Simulation summary

HSE06 hybrid DFT predicts that neutral Ti on the Al site in AlRh$_2$Ti in I4/mmm (32-atom cell) has a density of states N(E) averaged over approximately E$_F$ ± 0.4 eV of 0.344 states/eV per atom.
r2SCAN meta-GGA predicts that a Co substitutional on Mn in φ-Al$_{10}$Mn$_3$ (1 in 6) has a substitution energy of -0.39 eV.
DFT (PBEsol) predicts that LiCs$_2$Sb in Cmcm has an average electron effective mass of 0.19 mₑ.
r²SCAN+D3(BJ) predicts that ReWSe$_4$ in Pmmn has a volume of 20.4 Å³ per atom.
HSE06 hybrid DFT predicts that the (11-20) surface of HgSbAs in R3m (9.7 Å film) has a calculated minimum vertical band gap of 0.601 eV.
r2SCAN meta-GGA gives the (100) surface of Nb2S in P4/nmm (6.7 Å film) a mean nearest-neighbor separation of 2.516 Å, a vertical distance between the film's topmost and bottommost nuclei of 5.152 Å and a minimum interatomic distance of 2.446 Å.
HSE06 hybrid DFT gives Se substituting for Te (3-fold site) in KHTe in P1 (25% Se) a calculated max. energy gap near E$_F$ of 1.137 eV and a calculated E$_{LUMO}$ − E$_{HOMO}$ of 1.137 eV.
r2SCAN meta-GGA gives a cadmium atom occupying a zinc lattice site (site 2 of 2) in tetragonal BeHgZn2Te4 in I-4 (substitution level 1/10) a calculated max. energy gap near E$_F$ of 1.473 eV and a calculated E$_{LUMO}$ − E$_{HOMO}$ of 1.473 eV.
r2SCAN meta-GGA gives rock salt GaP in Fm-3m a density of states N(E) averaged over approximately E$_F$ ± 0.4 eV of 0.423 states/eV per atom.
HSE06 hybrid DFT gives the (100) face of InMg$_2$Ba$_6$ in Fmmm (12.1 Å film) (remark: doubtful: it includes the strain energy of another functional's geometry) a surface energy per unit area of 0.36 J/m^2.
optB88-vdW predicts that an I substitutional on Se (site 5 of 5) in Sn$_3$Zr$_2$S$_5$Se$_5$ in P3m1 (1 in 15) (remark: doubtful) has a total magnetization of the cell of 0.392 Bohr magnetons and a highest spin magnetic moment among all atomic sites of 0.076 Bohr magnetons.
DFT (PBEsol) gives In$_2$ZnS$_4$ in P-42m a volume of 23.4 Å³ per atom. Experimentally, In2ZnS4 (R3m) has a volume of 22.90 Å³/atom (diffraction).
r²SCAN+D3(BJ) gives Cd substituting for In (site 2 of 7) in In7GaSe6S2 in P3m1 (1 in 21) (remark: doubtful: the moment doesn't fit the electron count, so bands are partly filled on this k-mesh) a total magnetization of the cell of 0.565 Bohr magnetons and a highest spin magnetic moment among all atomic sites of 0.058 Bohr magnetons.
r²SCAN+rVV10 gives an Al substitutional on Si in CuSiO$_3$ in Pmma (8.33% Al) (remark: not the ground state; doubtful: the result may have an error that comes from the set-up or the analysis) a calculated max. energy gap near E$_F$ of 1.085 eV. Measurements on undoped CuSiO3 (dehydrated dioptase, R-3) find a band gap of 3.52 eV (powder, 300 K, UV-VIS reflectance).
HSE06 hybrid DFT gives an Ag substitutional on Rh in RhY$_2$Si$_2$ in C2/m (1 in 6) a density of states N(E) averaged over approximately E$_F$ ± 0.4 eV of 0.452 states/eV per atom.
r²SCAN+rVV10 predicts that a Ta substitutional on Sn in SnZnCu$_2$S$_4$ in Pmn2$_1$ (1 in 4) has a calculated max. energy gap near E$_F$ of 0.725 eV and a calculated E$_{LUMO}$ − E$_{HOMO}$ of 0.000 eV.
GW (G0W0 from r²SCAN) predicts that Cd$_6$S$_5$Se in P1 has a calculated max. energy gap near E$_F$ of 1.749 eV and a calculated E$_{LUMO}$ − E$_{HOMO}$ of 1.749 eV.
r2SCAN meta-GGA predicts that a Pd substitutional on Ir (13-fold site) in Ir$_6$MnTi$_5$ in Immm (1 in 12) has a substitution energy of 0.78 eV.
MACE-MPA-0 (machine-learned potential) gives RuCoRh in Pmm2 a volume of 13.2 Å³ per atom.
HSE06 hybrid DFT gives K2PdSe2 in Cmc21 a length of lattice vector a of 3.782 Å, a lattice constant b of 12.04 Å, a unit cell dimension c of 12.39 Å, a mass per unit volume of 4.034 g/cc, a mean nearest-neighbor separation of 2.821 Å and an avg. distance from Se to its 2 NNs of 2.489 Å.
HSE06 hybrid DFT gives the (110) face of Ag$_4$AuBa$_5$ in P4/mmm (8.5 Å film) (remark: doubtful: it includes the strain energy of another functional's geometry) a surface energy per unit area of 0.42 J/m^2.
PBEsol+DMFT predicts that the (0001) face of Mo$_5$Ti$_2$ in R-3m (6.4 Å film) has a largest long-lived d-shell local moment in the paramagnetic state of 0.394 Bohr magnetons, a max. d-shell μ$_{inst}$ of 1.869 Bohr magnetons and a QP mass enhancement of 1.216.
PET-OMat-S (machine-learned potential) gives Zn$_2$La$_3$Sr in P4/mmm an elastic modulus C$_{44}$ of 18.92 GPa, a Poisson's ratio from the Hill-averaged bulk and shear moduli of 0.239, a polycrystalline P-wave velocity of 3.040 km/s, a transverse elastic wave velocity in the polycrystal of 1.780 km/s and a Θ$_D$ (elastic) of 183.2 K.
HSE06 hybrid DFT predicts that Zr3Ni4Ge2Si2 in Immm has a density of states N(E) averaged over approximately E$_F$ ± 0.4 eV of 0.270 states/eV per atom.